PBE0 gives Tl3AsS4 (space group Pnma) a lattice parameter a of 9.204 Å, a b of 11.120 Å and a unit cell dimension c of 9.299 Å. In the lab, it shows a = 8.894, b = 10.855, c = 9.079 Å (diffraction, on the paper's own axes).
r²SCAN+rVV10 predicts that cubanite (CuFe2S3) (space group Pnma) has a lattice parameter a of 6.191 Å, a b of 10.968 Å and a unit cell dimension c of 6.396 Å. Measurements on it find a = 6.23, b = 11.12, c = 6.46 Å (diffraction, on the paper's own axes).
vdW-DF3-opt2 predicts that CsCl-type PdAl has a lattice parameter a of 3.058 Å. In the lab, PdAl (Pm-3m) shows a = 3.049 Å (CsCl type, phase stable above 1128 K).
B3LYP gives alpha-lithium metaborate a lattice parameter a of 5.641 Å, a b of 4.376 Å, a unit cell dimension c of 6.678 Å and a unit cell parameter beta of 109.36 degrees. In the lab, it shows a = 5.853, b = 4.346 Å (monoclinic, infinite BO2 chains, single crystal, P2_1/c setting, single-crystal XRD, on the paper's own axes).
r²SCAN+rVV10 gives TlAsS2 (space group P21/c) a lattice parameter a of 6.097 Å, a b of 11.360 Å, a unit cell dimension c of 12.300 Å and a unit cell parameter beta of 104.65 degrees.
vdW-DF2 predicts that alpha-potassium hydrogen fluoride (space group I4/mcm) has a lattice parameter a of 5.717 Å and a unit cell dimension c of 6.817 Å. Experimentally, KHF2 (I4/mcm) has a = 5.67, c = 6.81 Å (tetragonal).
r2SCAN predicts that HfAu (space group P4/nmm) has a lattice parameter a of 3.488 Å and a unit cell dimension c of 6.331 Å. In the lab, it shows a = 3.46 Å (TiCu type (B11)).
r²SCAN+U+rVV10 predicts that molybdenum(V) fluoride (space group C2/m) has a lattice parameter a of 9.359 Å, a b of 14.082 Å, a unit cell dimension c of 4.917 Å and a unit cell parameter beta of 98.99 degrees. In the lab, it shows a = 9.472, b = 14.12, c = 5.086 Å (single crystal, 100 K, single-crystal XRD, on the paper's own axes).
rev-vdW-DF2 gives terbium diboride (space group P6/mmm) a lattice parameter a of 3.290 Å and a unit cell dimension c of 3.892 Å. As measured, it has a = 3.28, c = 3.86 Å (hexagonal).
r2SCAN gives rock-salt RbI (space group Fm-3m) a lattice parameter a of 7.400 Å. As measured, it has a = 7.342 Å (fcc, 298 K).
r2SCAN predicts that melilite-type distrontium magnesium disilicate has a lattice parameter a of 8.013 Å and a unit cell dimension c of 5.163 Å. In the lab, it shows a = 8.011, c = 5.164 Å (293 K, diffraction).
r²SCANh predicts that L12 HfRh3 has a lattice parameter a of 3.904 Å. In experiments on HfRh3 (Pm-3m), a = 3.911 Å (Cu3Au type).